Compound & Symmetry & Case & Method & Remark & Result & observed \\
\hline
strontium bismuth zirconium oxide (SrBi$_2$ZrO$_6$) & No. 146 & under 4 GPa pressure & DFT-r2SCAN & - & minimum optical phonon frequency ω$_{min}$ at the Γ point (imaginary modes negative) 83.50 cm^-1; mean electronic dielectric constant ε$_∞$ 5.284; polarization-averaged long-wavelength refractive index 2.299; birefringence (n$_e$ − n$_o$) -0.091 & - \\
KCs$_2$OI & No. 123 & - & MN12-SX & doubtful: the run may have ended in a false, metastable or unconverged electronic or spin state & theoretical electronic band gap 0.9 eV & - \\
SnGe3Si6 & Imm2 & +3% biaxial strain in the (100) plane & r2SCAN+rVV10 & - & elastic strain energy 22.72 meV atom⁻¹; average of the two in-plane principal stresses (tension taken as positive) 5.274 GPa & - \\
ordered Si$_{0.5}$Sn$_{0.5}$ & No. 51 & under 2 GPa pressure & vdW-DF2 & - & theoretical electronic band gap 0.0 eV & - \\
full-Heusler Ru$_2$TiGe & - & - & DFT-r2SCAN & - & longitudinal acoustic velocity (polycrystalline average) 6.622 km s⁻¹; aggregate shear-wave velocity V$_S$ 3.686 km s⁻¹; Θ$_D$ (elastic) 509.4 K & Debye temperature 487 K (polycrystal, calorimetric, low-temperature heat capacity) \\
In$_7$Zn$_2$ intermetallic & No. 162 & at the lattice parameters of In$_7$Pb$_2$ & vdW-DF-C09 & doubtful & DOS within ~0.2 eV of E$_F$ 0.568 states/eV per atom & - \\
Hg2CdZnTe4 & I-4 & - & DFT-PBEsol & - & average volume per atom 33 Å3/atom & - \\
Ba$_2$Zn$_2$SiGa & No. 187 & - & r2SCAN+SOC & - & ΔH$_f$ -0.4 eV/atom & - \\
BaAuSn intermetallic & No. 194 & +0.75% biaxial strain parallel to (11$\bar{2}$0) & DFT-PBEsol & - & minimum optical phonon frequency ω$_{min}$ at the Γ point (imaginary modes negative) 37.59 cm^-1 & - \\
Zn$_6$Ti$_3$Si$_2$Ge & No. 12 & - & DFT-PBEsol & - & average volume per atom 14 Å3/atom & - \\
AuSr$_2$O$_2$F & No. 166 & - & PET-OMAD-S (machine-learned potential) & - & K$_0$ 56 GPa & - \\
titanium tantalum nitride (TiTa$_3$N$_4$) & No. 187 & at the lattice parameters of TiMo$_3$N$_4$ & DFT-PBEsol & - & DOS within ~0.2 eV of E$_F$ 0.420 states/eV per atom & - \\
ordered Mg$_{0.5}$Zn$_{1.5}$Pt & No. 191 & - & HISS & - & average volume per atom 16 Å3/atom & - \\
La$_3$Sn$_2$Ga intermetallic & No. 164 & - & DFT-HSE06 & - & average volume per atom 30 Å3/atom & - \\
Be$_2$Si$_2$AsP$_3$ & No. 5 & - & DFT (LDA) & - & average volume per atom 17 Å3/atom & - \\
hafnium platinum telluride (HfPt$_2$Te$_6$) & No. 148 & - & vdW-DF3-opt2 & doubtful: it relaxed to a cell whose proportions differ from the given one's by over 8% & average volume per atom 28 Å3/atom & - \\
CaMgZn2Al & I-4m2 & +1.5% biaxial strain in the (001) plane & DFT-HSE06 & - & theoretical electronic band gap 0.0 eV & - \\
tantalum nickel silicide (TaNi$_2$Si$_2$) & No. 139 & - & HSE12s & - & average volume per atom 12 Å3/atom & - \\
La2AgIn3 & P3m1 & at 1.5 GPa & DFT-PBEsol & without LO-TO splitting & top zone-centre optical mode 163 cm^-1 & - \\
lanthanum gold oxide (LaAuO$_2$) & No. 166 & - & optPBE-vdW & without LO-TO splitting & top zone-centre optical mode 604 cm^-1 & - \\
cobalt aluminum germanide (Co$_2$AlGe$_2$) & No. 164 & -2% biaxial strain parallel to (0001) & PET-OMat-S (machine-learned potential) & without LO-TO splitting & top zone-centre optical mode 369 cm^-1 & - \\
scandium zirconium tin nitride (ScZrSnN) & No. 164 & - & DFT-r2SCAN & - & phonon-limited in-plane resistivity ρ$_{ab}$ at 300 K 16.70 μΩ cm; ρ$_c$ (phonon-limited, 300 K) 53.39 μΩ cm; electron-phonon coupling constant λ 0.330; electronic MFP λ$_e$ (T = 300 K) 8.179 nm & - \\
LiAgGa2Se4 & I-4 & - & DFT-HSE06 & - & m$_h$* (harmonic average over directions) 0.477 m_0; arithmetic mean of the Voigt and Reuss shear moduli 19.78 GPa; Hill-averaged Young's modulus 51.87 GPa; highest Γ-point phonon frequency of the simulation cell 318.1 cm^-1; alloy formation enthalpy from the I$\bar{4}$2d parent compounds AgGaSe$_2$ and LiGaSe$_2$ -1.299 meV atom⁻¹; Poisson's ratio (Voigt–Reuss–Hill average) 0.311 & - \\
IrAu$_3$ intermetallic & No. 139 & - & PET-MAD-S 1.6 (machine-learned potential) & - & K$_0$ 180 GPa & - \\
tantalum niobium vanadium carbide (Ta$_4$NbVC$_3$) & No. 156 & - & DFT-r2SCAN & - & ΔH$_f$ -0.7 eV/atom & - \\
IrO2 & P42/mnm & -2% uniaxial strain along [110] & DFT-HSE06 & - & theoretical electronic band gap 0.0 eV & unstrained IrO2 (rutile, P42/mnm): band gap 0 eV (metallic, no gap) \\
Ga$_5$PAs$_3$Sb & No. 160 & - & DFT-PBEsol & - & ΔH$_f$ -0.3 eV/atom & - \\
CdSrAsI & No. 166 & - & rVV10 & - & minimum optical phonon frequency ω$_{min}$ at the Γ point (imaginary modes negative) 26.66 cm^-1 & - \\
Zn2GeSiSbP3 & P1 & - & DFT-PBEsol & without LO-TO splitting & top zone-centre optical mode 456 cm^-1 & - \\
Ta3NbAsN3 & Cm & - & optB88-vdW & doubtful: it includes the strain energy of another functional's geometry & ΔH$_f$ -1.0 eV/atom & - \\
MgHgZn2S4 & R3m & +1.2% biaxial strain in the (0001) plane & DFT-PBEsol & - & elastic strain energy 2.172 meV atom⁻¹; average of the two in-plane principal stresses (tension taken as positive) 1.338 GPa & - \\
KInH2 & Cmcm & - & DFT-r2SCAN & doubtful: two programs disagree under PBEsol & average volume per atom 22 Å3/atom & - \\